Simulation summary

With LDA, we obtain for GaSi2HS in P3m1 a volume of 19 Å³/atom.
Calculations on Co4ZrTaSi4 in Cmmm (biaxially strained by +1.6% in the (001) plane) with r2SCAN yield a volume of 13 Å³/atom.
Calculations on Cd2HgZn2S5 in R3m with r2SCAN+D3(BJ)+SOC yield a volume of 23 Å³/atom.
Calculations on shcherbinaite (V2O5) (uniaxial [010] strain of +1.5%) with PBEsol yield a volume of 13 Å³/atom. When unstrained V2O5 (Pmmn) is measured, the volume is 12.91 Å³/atom (diffraction).
Calculations on Ta2Ru3Al in P4/mmm with HSE12s+SOC yield a volume of 15 Å³/atom.
With PBEsol, we obtain for Ni8Sn in I4/mmm (biaxially strained by -1.5% in the (001) plane) a volume of 11 Å³/atom.
With PBEsol, we obtain for ZrSi3C4 in P-4m2 a volume of 12 Å³/atom.
With PET-OMat-S (machine-learned potential), we obtain for LaRh3Al2 in P6/mmm a volume of 18 Å³/atom.
With PBEsol, we obtain for B2 RuAl in Pm-3m a volume of 13 Å³/atom. Experimentally, RuAl (Pm-3m) has a volume of 13.39 Å³/atom (diffraction).
Calculations on Al2S2Te in C2/m with PET-MAD-S 1.6+D3(BJ) (machine-learned potential) yield a volume of 23 Å³/atom.
With PBEsol, we obtain for Pb6CdSTe6 in R3m a volume of 31 Å³/atom.
Calculations on Sc3Al2N5 in R-3m (biaxially strained by +3% in the (0001) plane) with HSE06 yield a volume of 11 Å³/atom.
Calculations on B2NP in P-4m2 (at 6 GPa) with PBEsol yield a volume of 8 Å³/atom.
With EAM (force field), we obtain for Pt3Al in P-6m2 (remark: doubtful: it relaxed to a cell whose proportions differ from the given one's by over 8%) a volume of 15 Å³/atom.
With PET-OMat-S (machine-learned potential), we obtain for Ga2AsSb in P4/nmm a volume of 23 Å³/atom.
With PET-MAD-S 1.6 (machine-learned potential), we obtain for La2Te3 in R-3c a volume of 41 Å³/atom.
With r2SCAN+D4, we obtain for Ca2CdSbBi in Cmc2_1 a volume of 30 Å³/atom.
Calculations on InGa5P5Sb in P3m1 with sX-LDA yield a volume of 22 Å³/atom.
With r2SCAN+rVV10, we obtain for Mg3Cd2ZnO6 in Amm2 a volume of 12 Å³/atom.
Calculations on BaIrRhO6 in P312 (+1% uniaxial strain along [0001]) with LDA yield a volume of 14 Å³/atom.
Calculations on AlRh2NiC in P4/mmm with HSE06 yield a volume of 12 Å³/atom.
With LDA, we obtain for InAl4Sb5 in I-4 a volume of 30 Å³/atom.
Calculations on Ti2GeO in R-3m with r2SCAN yield a volume of 13 Å³/atom.
With PBEsol, we obtain for Al3BN4 in R3m a volume of 9 Å³/atom.